{"formula": "Ba2Pt2Al", "sg": "R-3m", "case": "(10-11) surface, 15.0 Å film", "xc": "r2SCAN", "remark": "doubtful: the cells may differ in a second way, such as a distortion that only some of them made, so their differences needn't come from the stated change", "average distance from each atom to its closest neighbor [angstrom]": 2.761, "distance between the top and bottom atomic planes of the slab [angstrom]": 13.47}
{"formula": "monoclinic SnHf₂S₅Se", "sg": "Cm, monoclinic", "xc": "r²SCAN+D3(BJ)", "average interlayer spacing [angstrom]": 6.011}
{"formula": "orthorhombic TiSi₃O₈", "sg": "Pmmm, orthorhombic", "case": "V_O⁰ (site 4 of 4), supercell of 36 atoms", "xc": "r2SCAN", "average displacement of first-nearest-neighbor atoms away from the defect site [angstrom]": 0.244, "largest host-atom relaxation distance [angstrom]": 0.279}
{"formula": "Ruddlesden–Popper V₂Sr₃O₇", "case": "Br_O (site 2 of 3), 1 in every 28 substituted", "xc": "r²SCAN+D3(BJ)", "remark": "doubtful: the cells may be in different spin or electronic states, so their differences needn't come from the stated change", "electronic DOS in a window of about ±0.4 eV centered on the Fermi energy [states/eV per atom]": 0.223}
{"formula": "monoclinic Mg₆S₅Se", "sg": "C2/m, monoclinic", "xc": "PBEsol", "remark": "doubtful", "electron band mass [m0]": 0.33}
{"formula": "tetragonal Zn₂CoFeHf₈", "sg": "I4/mmm, tetragonal", "xc": "r²SCAN+rVV10", "remark": "doubtful: the cells may be in different spin or electronic states, so their differences needn't come from the stated change", "formation energy referenced to the P4/mmm phases of Hf₄FeZn and Hf₄CoZn [meV/atom]": -8.456}
{"formula": "monoclinic SnCd₂Ag₂Au₄", "sg": "C2/m, monoclinic", "xc": "r2SCAN", "electronic DOS in a window of about ±0.4 eV centered on the Fermi energy [states/eV per atom]": 0.289}
{"formula": "Ga3AlSb4", "sg": "C2221", "case": "neutral Ga-on-Sb antisite (next to 2 Al and 2 Ga), 32-atom cell, from the pure elements", "xc": "PBEsol", "defect formation enthalpy ΔHf [eV]": 1.47}
{"formula": "monoclinic bismuth sulfide bromide", "sg": "P2₁/m, monoclinic", "case": "2D slab, 1 ML", "xc": "rVV10", "ionisation energy [eV]": 6.68}
{"formula": "tetragonal Al₈Si", "sg": "I4/mmm, tetragonal", "case": "Cd_Al (next to 10 Al and 2 Si), 1 in every 64 substituted", "xc": "r2SCAN", "electronic DOS in a window of about ±0.4 eV centered on the Fermi energy [states/eV per atom]": 0.380}
{"formula": "In2Ga4PAs5", "sg": "Cm", "case": "Pb substituting for In (next to 2 As and 2 P), 1 in 6", "xc": "r²SCAN+SOC", "remark": "doubtful: it includes the strain energy of another functional's geometry", "substitution energy E_sub [eV]": 1.73}
{"formula": "hexagonal Ba₃NaP", "sg": "P6₃/mmc, hexagonal", "xc": "PET-OMat-S (machine-learned potential)", "single-crystal elastic constant C44 [GPa]": 1.35, "max. Γ phonon freq. (computed cell) [cm^-1]": 255.4, "Poisson's ratio (Hill)": 0.333}
{"formula": "orthorhombic MoSTe", "sg": "Pnma, orthorhombic", "case": "Sb_Te, 1 in every 8 substituted", "xc": "HSE06+D3(BJ)", "computed largest spacing between adjacent energy levels near the Fermi level [eV]": 0.469, "computed HOMO-LUMO energy gap ΔEHL [eV]": 0.000}
{"formula": "M'-yttrium tantalate", "sg": "P2/c, monoclinic", "case": "Sb_Ta, 1 in every 4 substituted", "experimental value": "YTaO4 (P2/c): optical gap 5.1 eV (at an unstated temperature, from absorption and luminescence, on a powder)", "xc": "revPBE0", "computed largest spacing between adjacent energy levels near the Fermi level [eV]": 6.479, "computed HOMO-LUMO energy gap ΔEHL [eV]": 6.479}
{"formula": "hexagonal Ga₂Fe₂S₅", "sg": "P6₃/mmc, hexagonal", "xc": "r²SCAN+SOC", "remark": "not the ground state", "magnetic moment [Bohr magnetons per atom]": 0.89}
{"formula": "tetragonal barium cuprate", "sg": "P4/mmm, tetragonal", "case": "V_Cu⁰, 32 atoms per supercell, pure elements as reference", "xc": "PBEsol", "defect formation enthalpy ΔHf [eV]": 1.26}
{"formula": "hexagonal GaPt₂Mg₄Ge(112̄0)", "sg": "P6̄m2, hexagonal", "case": "10.9 Å thick", "xc": "r²SCAN+rVV10", "workfunction [eV]": 4.32}
{"formula": "tetragonal Mn₂GeSe₄", "sg": "I4̄2m, tetragonal", "experimental value": "Mn2GeSe4 (Pnma): volume 23.35 Å³/atom (diffraction)", "xc": "r2SCAN", "remark": "not the ground state", "mean atomic volume [Å3/atom]": 26.9}
{"formula": "tetragonal Ga₄PtRu₂", "sg": "I4/mmm, tetragonal", "case": "Ni_Pt, 1 in every 4 substituted", "xc": "r²SCAN+rVV10", "electronic DOS in a window of about ±0.4 eV centered on the Fermi energy [states/eV per atom]": 0.353}
{"formula": "orthorhombic ZnPtHf", "sg": "Cmcm, orthorhombic", "xc": "PBEsol", "θD from elastic constants [K]": 265.1}
{"formula": "Al2MoO6", "sg": "P42/mnm", "xc": "PBEsol+U", "harmonic average of the effective mass of holes over crystal directions [m0]": 1.698}
{"formula": "Ta2Nb4MoC7", "sg": "R-3m", "case": "Sn substituting for Ta, 25% Sn", "xc": "BEEF-vdW", "electronic DOS in a window of about ±0.4 eV centered on the Fermi energy [states/eV per atom]": 0.362}
{"formula": "monoclinic Sn₂TaZrSe₈", "sg": "P2/m, monoclinic", "case": "V_Sn⁰, 36 atoms per supercell, pure elements as reference", "xc": "r²SCAN+D3(BJ)+SOC", "remark": "doubtful: it includes the strain energy of another functional's geometry", "defect formation enthalpy ΔHf [eV]": 2.95}
{"formula": "monoclinic TiCaGeO₅", "sg": "C2/c, monoclinic", "case": "vanadium at the titanium position, 1 in every 4 substituted", "xc": "HSE06", "computed HOMO-LUMO energy gap ΔEHL [eV]": 3.289, "total spin magnetic moment of the cell [μ_B]": 1, "maximum atom-resolved spin moment [μ_B]": 0.846}
{"formula": "monoclinic ordered PdTe₀.₅Se₁.₅", "sg": "Pc, monoclinic", "case": "Se_Pd⁰ (next to 4 Se and 2 Te), supercell of 24 atoms", "xc": "N12-SX", "electronic DOS in a window of about ±0.4 eV centered on the Fermi energy [states/eV per atom]": 0.417}
{"formula": "cubic Cu₄PdSb", "sg": "F4̄3m, cubic", "xc": "rev-vdW-DF2", "electronic DOS in a window of about ±0.4 eV centered on the Fermi energy [states/eV per atom]": 0.418}
{"formula": "rhombohedral SnSrNa₂I₆", "sg": "R3, rhombohedral", "case": "V_Na⁰ (site 1 of 2), 40 atoms per supercell, pure elements as reference", "xc": "r2SCAN", "defect formation enthalpy ΔHf [eV]": 3.49}
{"formula": "YSc4AlN6", "sg": "C2/m", "xc": "HSE06", "remark": "doubtful: it includes the strain energy of another functional's geometry", "formation energy [eV per atom]": -1.79}
{"formula": "rhombohedral BiCuSr(112̄0)", "sg": "R3m, rhombohedral", "case": "9.1 Å thick", "xc": "r²SCAN+SOC", "ionisation energy [eV]": 3.30}
{"formula": "LiCaAs", "sg": "Pnma", "case": "(001) surface, 7.8 Å film", "xc": "r2SCAN", "ionisation energy [eV]": 2.74}
{"formula": "hexagonal Co₇Rh₃", "sg": "P6̄m2, hexagonal", "case": "Ni_Rh (site 1 of 2), with 11.1% nickel", "xc": "PBEsol", "electronic DOS in a window of about ±0.4 eV centered on the Fermi energy [states/eV per atom]": 1.142, "DOS spin polarization near EF [%]": -18.71, "total spin magnetic moment of the cell [μ_B]": 40.44, "maximum atom-resolved spin moment [μ_B]": 1.799}
{"formula": "orthorhombic CuAgF₃", "sg": "Pnma, orthorhombic", "xc": "PBEsol", "remark": "doubtful: the cells may differ in a second way, such as a distortion that only some of them made, so their differences needn't come from the stated change", "shortest interatomic distance [angstrom]": 2.003}